First-principles data

## HfZrMnSi₄ (hafnium zirconium manganese silicide) (#63)
DFT (PBE) results
enthalpy of formation: -0.59 eV per atom

## Mo₃ReS₄Se₄ (#187)
PBE+D3(BJ) results
enthalpy of formation: -0.69 eV per atom

## Sr₃O₂S (#164)
DFT (PBEsol) results
enthalpy of formation: -2.53 eV per atom

## BNbC₂ (#156)
DFT (PBEsol) results
enthalpy of formation: 0.58 eV per atom

## SrVP₂ (strontium vanadium phosphide) (#64)
DFT (r2SCAN) results
enthalpy of formation: -0.84 eV per atom

## Cd₃Mg₃SSe₅ (#156)
PET-OMAD-S (machine-learned potential) results
enthalpy of formation: -0.90 eV per atom

## ThZn₂ intermetallic (#191)
DFT (r2SCAN) results
enthalpy of formation: -0.30 eV per atom

## Ga₂AlNAs₂ (#119)
DFT (r2SCAN) results
enthalpy of formation: -0.31 eV per atom

## RbFe₁₁O₁₇ (rubidium iron oxide) (#160)
PBE+U results
enthalpy of formation: -1.72 eV per atom

## TaMoO4 (P-421m)
DFT (PBEsol) results
enthalpy of formation: -2.38 eV per atom

## TiTaCSi (R3m)
PET-OMat-S (machine-learned potential) results
enthalpy of formation: -0.59 eV per atom

## Zr₃Ti₃In₂C₂ (zirconium titanium indium carbide) (#99)
LAK results
remark: doubtful: it includes the strain energy of another functional's geometry
enthalpy of formation: -0.55 eV per atom

## Li5MnCo4O10 (C2/m)
PBE+U results
enthalpy of formation: -1.83 eV per atom

## BiP (P-6m2)
DFT (PBEsol) results
enthalpy of formation: 0.24 eV per atom

## BaPbTi₂O₆ (barium lead titanium oxide) (#107)
DFT (PBEsol) results
enthalpy of formation: -2.82 eV per atom

## HfGeO₄ (#119)
SevenNet-l3i5 (machine-learned potential) results
enthalpy of formation: -2.48 eV per atom

## HgCl (mercury chloride) (#221)
PET-OMat-S (machine-learned potential) results
remark: doubtful: it includes the strain energy of another functional's geometry
enthalpy of formation: -0.21 eV per atom
experiment: Hg2Cl2 (calomel, tetragonal, I4/mmm): formation enthalpy = -264.9 kJ/mol (298 K)

## Ta3Te5Se (Cm)
PET-OMat-S (machine-learned potential) results
enthalpy of formation: -0.32 eV per atom

## KFeVF₆ (potassium iron vanadium fluoride) (#74)
PBE+U results
enthalpy of formation: -3.01 eV per atom

## SiS₂ (#205)
PBE+D3(BJ) results
enthalpy of formation: -0.36 eV per atom
experiment: SiS2 (Ibam): formation enthalpy = -250 kJ/mol, or -0.88 eV/atom (298 K, thermochemical tables)

## CdFeMn₄O₈ (cadmium iron manganese oxide) (#216)
PBE+U results
enthalpy of formation: -1.82 eV per atom

## ReSTe (#187)
DFT (r2SCAN) results
remark: doubtful: it includes the strain energy of another functional's geometry
enthalpy of formation: -0.03 eV per atom

## K₂RbSbCl₆ (#225)
DFT (PBE) results
enthalpy of formation: -1.51 eV per atom

## Hf₃Zr₂O₁₀ (hafnium zirconium oxide) (#139)
rSCAN results
enthalpy of formation: -3.83 eV per atom